| Formula | Symmetry | System | Theory | Mean atomic volume [Å^3/atom] | measured |
|---|---|---|---|---|---|
| Rb4TlSbCl12 | P4/mmm | - | r2SCAN+rVV10 | 28.4 | - |
| zinc-blende MgSe | - | - | HSE | 26.4 | - |
| Sc9Te2 | Cmc21 | - | r2SCAN+rVV10 | 23.7 | - |
| hexagonal Co12Zr2P7 | P-6 | - | r²SCAN | 11.4 | - |
| CuGaOS | P4/nmm | - | r²SCAN | 15.2 | - |
| monoclinic Ta3ZrN6 | P21/m | - | r²SCAN | 10.2 | - |
| orthorhombic FeWP | Pnma | - | r²SCAN | 11.9 | - |
| monoclinic Na2Si2H | C2/c | - | r²SCAN | 19.0 | - |
| tetragonal ordered Mg0.5Hg0.5SnP2 | I-4 | - | r²SCAN | 25.2 | - |
| trigonal Hf6C2N3 | P-31m | - | r²SCAN | 13.0 | - |
| monoclinic InAg2Te3 | Cc | - | r²SCAN | 32.9 | - |
| monoclinic WLa2SrO7 | P21/c | - | r2SCAN+rVV10 | 14.6 | - |
| monoclinic V4NaO8 | Cm | - | r2SCAN+U | 11.1 | - |
| trigonal GaCo3Fe2 | P-3m1 | - | r²SCAN | 11.4 | - |
| cubic Co21Sc2B6 | Fm-3m | - | r²SCAN | 10.1 | - |
| orthorhombic Cu5BaP3 | Cmcm | - | r²SCAN | 15.6 | - |
| hexagonal CdOHCl | P63mc | - | r2SCAN+rVV10 | 14.7 | volume 14.87 Å³/atom (diffraction) |
| cubic Sn4Ni4Ca3 | I-43m | - | r²SCAN | 20.9 | - |
| orthorhombic Hg2Ba3O | Cmcm | - | r2SCAN+rVV10 | 33.9 | - |
| cubic YGd3O6 | Ia-3 | - | r2SCAN+rVV10 | 15.4 | - |
| In7RuV8O32 | C2/m | - | HSE | 13.4 | - |
| trigonal Ni15CrSi24 | P3m1 | - | r²SCAN | 13.0 | - |
| trigonal In8Zr16CN8 | P3m1 | non-spin-polarized | r²SCAN | 17.4 | - |
| monoclinic MoW11Zn12O48 | C2 | - | r2SCANh | 10.9 | - |
| Ni5GeSi | P63cm | - | r²SCAN | 11.1 | - |
| orthorhombic AlBe2O2N | Cmc21 | - | HSE | 7.9 | - |
| monoclinic Lu2GeO5 | C2/c | - | HSE | 13.8 | - |
| cubic Sc4C3 | I-43d | - | r2SCANh | 13.3 | - |
| tetragonal Cu2SrO2 | I41/amd | - | HSE | 14.8 | - |
| cubic Cr4MnZnS8 | F-43m | - | r²SCAN | 18.1 | - |
| tetragonal AlZn2CuS4 | I-4 | - | HSE | 19.3 | - |
| RbAlO2 | I-42d | - | r²SCAN | 15.5 | RbAlO2 (Fd-3m): volume 15.47 Å³/atom (diffraction) |